HfSi3O8 [Fmm2, #42] by r2SCAN meta-GGA → energy of formation -3.15 eV/atom
wurtzite BAs by DFT (PBEsol) → energy relative to the zinc blende structure 7.90 meV/atom
EuGa4 [I4/mmm, #139] by DFT (PBE) → lattice constant a 4.431 Å, lattice constant c 10.62 Å, density 6.865 g/cm³, mean distance to the nearest neighbour 2.719 Å, shortest distance from Eu to its first shell of neighbours 3.371 Å, longest distance from Eu to its first shell of neighbours 3.457 Å; vs experimental value: a = 4.39, c = 10.672 Å (tetragonal BaAl4-type, 90 K, single crystal X-ray diffraction)
Ta2NbAl9 [Fmmm] by DFT (PBE) → lattice constant a 5.457 Å, lattice constant b 8.594 Å, lattice constant c 16.37 Å, density 6.036 g/cm³, mean distance to the nearest neighbour 2.726 Å
hexagonal LiO [P63/mmc], +1.6% uniaxial strain along [11-20], other dimensions held by DFT (PBE) → energy relative to the unstrained cell 0.748 meV/atom, uniaxial stress, positive in tension 2.487 GPa
Sc4AlGaN6 [C2/m, #12] by DFT (PBE) → volume 10.8 Å³/atom
InSc2AlO6 [R3, #146], +1% equibiaxial strain in (0001) by DFT (PBE) → hole mass (harmonic mean over directions) 1.429 m_e
Ti2SSe3, isolated sheet, constrained to the Sn2SSe3 lattice by r2SCAN+rVV10 → hole mass (harmonic mean over directions) 0.268 m_e
Pd3Nb2Te8 [Pbam, #55] by r2SCAN meta-GGA → energy of formation -0.49 eV/atom
Sn [Imma] by DFT (PBE) → density of states within about 0.4 eV of the Fermi level 0.470 states/eV per atom
tetragonal CuMnAs, +3% equibiaxial strain in (001) by DFT (PBE) → lattice constant a 3.794 Å, lattice constant c 6.285 Å, density 7.098 g/cm³, mean distance to the nearest neighbour 2.469 Å, shortest distance from Mn to its first shell of neighbours 2.432 Å, longest distance from Mn to its first shell of neighbours 2.877 Å; vs experimental value: CuMnAs (P4/nmm): a = 3.82, c = 6.318 Å (film, X-ray diffraction)
alpha-KHF2, [100] axis strained uniaxially by -1.5% by HSE06@PBE → calculated smallest direct gap 9.117 eV
Y2GaIn2As [Amm2], at 0.5 GPa by DFT-LDA → density of states within about 0.2 eV of the Fermi level 0.369 states/eV per atom
InGaAs2 [P3m1, #156] by DFT (PBEsol) (remark: doubtful) → shear modulus (Hill average) 29.68 GPa, Young's modulus (Hill average) 76.50 GPa, elastic constant C11 99.52 GPa, elastic constant C12 46.09 GPa, elastic constant C13 30.76 GPa, elastic constant C33 129.4 GPa
TiNbTa2Si8 [C222, #21], -1.2% equibiaxial strain in (010) by r2SCAN meta-GGA → density of states within about 0.4 eV of the Fermi level 0.283 states/eV per atom
Na4BrCl3 [Pm-3m, #221], +3% equibiaxial strain in (001) by DFT (PBEsol) → density 2.401 g/cm³, mean distance to the nearest neighbour 2.808 Å, shortest distance from Br to its first shell of neighbours 2.808 Å, longest distance from Br to its first shell of neighbours 2.927 Å, strain normal to the (001) plane -1.165 %